First-principles data

NbWAs₂P₂ [Cm], uniaxially strained by -3% along [001] by r²SCAN → length of lattice vector a 8.939 Å, b 3.368 Å, cell length c 7.391 Å, density ρ 8.224 g/cm3, average distance from each atom to its closest neighbor 2.516 Å, d_min(Nb–first shell) 2.594 Å
Bi₂Te₂S, two-dimensional crystal, in-plane ε_xx = ε_yy = +1% by GGA-PBEsol → m_h* (harmonic average over directions) 0.353 m₀
Ca2SnO4 [P21/c] by GGA-PBEsol → Θ_D (elastic) 309.9 K
Pb₂Sn₂O₅Te [I422], pressurized to 2 GPa by MACE-MPA-0 (machine-learned potential) → atomic volume 16.9 Å^3/atom
GeSe2 [Pa-3] by PET-OMAD-S (machine-learned potential) (remark: doubtful: it includes the strain energy of another functional's geometry) → ΔH_f -0.06 eV atom⁻¹ [measured: GeSe2 (P21/c): formation enthalpy -102 kJ/mol, or -0.353 eV per atom (by combustion calorimetry in fluorine)]
Ti3Ni3GeSi2 [P-62m] by MACE-MPA-0 (machine-learned potential) → C44 112.8 GPa, VRH Poisson's ratio 0.294, longitudinal wave velocity of the polycrystalline aggregate 6.324 km s⁻¹, transverse sound velocity v_t of the polycrystalline aggregate 3.418 km s⁻¹, Θ_D (elastic) 476.7 K
rock-salt zirconium carbide [Fm-3m] by PET-OMat-S (machine-learned potential) → longitudinal wave velocity of the polycrystalline aggregate 8.049 km s⁻¹, transverse sound velocity v_t of the polycrystalline aggregate 4.870 km s⁻¹, Θ_D (elastic) 680.6 K [measured: longitudinal speed of sound 8.24 km/s (298 K), Debye temperature 699 K (experimental value quoted from Chang)]
brownmillerite Sr2In2O5 [Ima2] by r²SCAN (remark: doubtful) → m_h* (harmonic average over directions) 0.747 m₀
TaNbP2 [P3m1] by GGA-PBEsol → density ρ 7.444 g/cm3, average distance from each atom to its closest neighbor 2.399 Å, length of lattice vector a 3.346 Å, cell length c 7.726 Å, average P-site bond length (4 nearest neighbors) 2.418 Å
calcium vanadium nitride Ca₂VN₃ [C2/c], +1.5% (001) biaxial strain by PET-OMAD-S (machine-learned potential) → atomic volume 14.0 Å^3/atom [measured: unstrained Ca2VN3 (C2/c): volume 14.09 Å³/atom (293 K, diffraction)]
barium titanium tantalum oxide Ba₂TiTaO₆ [P4/mmm], +3.38% [100]/[001] shear strain by SevenNet-0 (machine-learned potential) (remark: without LO-TO splitting) → top zone-centre optical mode 479 cm-1
BeCu₂ intermetallic [Fd-3m] by GGA-PBE → density of states N(E) averaged over approximately E_F ± 0.2 eV 0.490 states/eV per atom
RuNiAl₂ intermetallic [P4/mmm], +1.6% (001) biaxial strain by MACE-MPA-0 (machine-learned potential) → frequency of the lowest Γ-point optical mode (negative values denote imaginary frequencies) 143.1 cm-1
lanthanum copper gallium oxide La₄CuGaO₈ [C2/m] by GGA-PBEsol → ΔH_f -2.81 eV atom⁻¹
yttrium gallium aluminum nitride YGaAlN₃ [P2₁], uniaxially strained by +1.6% along [010] by PET-OMAD-S (machine-learned potential) → total energy per atom referenced to zero strain 1.886 meV atom⁻¹, uniaxial normal stress (compression negative) 2.937 GPa
HfZrGe₂O₈ [I-4] by GGA-PBE (remark: doubtful) → m_h* (harmonic average over directions) 1.498 m₀